compound; symmetry; lab value; functional; average volume per atom [Å³/atom]
LaBiSnS5; Pnma; -; r²SCAN+rVV10; 23.1
ruthenium tungsten oxide (RuWO6); P2; -; r²SCAN+rVV10; 11.9
N2 O3 Ti4; C2/m; -; r2SCAN; 10.1
lanthanum iron phosphide (LaFe5P3); Pnma; -; r2SCAN; 14.2
Fe6O8(OH)2·H2O; C2; -; r²SCAN+U+rVV10; 9.0
sarcopside-type Ni3(PO4)2; P21/c; volume 10.65 Å³/atom (diffraction); r²SCAN+U; 10.7
Sr3La2Sb4; P212121; -; r2SCAN; 35.4
gadolinium oxide (Gd3O4); C2/m; -; r2SCAN; 15.7
Ge1 O1 Y2; I-42d; -; r2SCAN; 21.1
InIrO; P-3; -; r2SCAN; 14.7
sodium calcium antimonide (NaCaSb); F-43m; -; r2SCAN; 33.2
bismuth copper vanadium oxide (BiCuVO6); P-1; -; r²SCAN+rVV10; 11.8